First-principles data

r²SCAN gives orthorhombic CuFeCoSnGe (space group Pmma) (parallel magnetic moments) (remark: doubtful) an atomic volume of 14.3 Å³ per atom.
r²SCAN predicts that orthorhombic InAl₃P₃Sb (space group Pmm2) (+2% uniaxial strain parallel to [001]) has an atomic volume of 23.9 Å³ per atom.
PET-OMat-S (machine-learned potential) predicts that Sn2Zn3S3Se2 (space group R3m) has an atomic volume of 26.4 Å³ per atom.
PET-OMat-S (machine-learned potential) gives tetragonal FeRh₄AuGa₂ (space group P4/mmm) (remark: doubtful: it relaxed to a cell whose proportions differ from the given one's by over 8%) an atomic volume of 14.4 Å³ per atom.
r²SCAN gives hexagonal Ti₃Co₃GeSi₂ (space group P-6) (+3% uniaxial strain parallel to [0001]) an atomic volume of 13.1 Å³ per atom.
r2SCAN+D3(BJ) gives tetragonal xenon difluoride (space group I4/mmm) (under 8 GPa) an atomic volume of 16.3 Å³ per atom.
r²SCAN predicts that trigonal Ba₃CaRh₂O₈ (space group P-3m1) has an atomic volume of 16.5 Å³ per atom.
PET-OMat-S+D3(BJ) (machine-learned potential) gives monoclinic benzene chromium tricarbonyl (space group P2₁/m) (under 3 GPa) an atomic volume of 9.4 Å³ per atom. As measured, C9H6CrO3 (P21/m) at ambient pressure has a volume of 11.10 Å³/atom (100 K, diffraction).
r²SCAN gives tetragonal ScPt₅As (space group P4/mmm) an atomic volume of 16.2 Å³ per atom.
GGA-PBEsol gives tetragonal titanium disulfide (space group P4₂/mnm) an atomic volume of 18.9 Å³ per atom. When TiS2 (C2/m) is measured, the volume is 39.12 Å³/atom (diffraction).
r2SCAN+D4 gives C9H3BCl4F2N2 (space group P-1) an atomic volume of 13.7 Å³ per atom. Experimentally, C9H3BCl4F2N2 (P-1) has a volume of 13.74 Å³/atom (90 K, diffraction).
MS1 predicts that tetragonal MgSn₃ (space group P4/mmm) has an atomic volume of 25.0 Å³ per atom.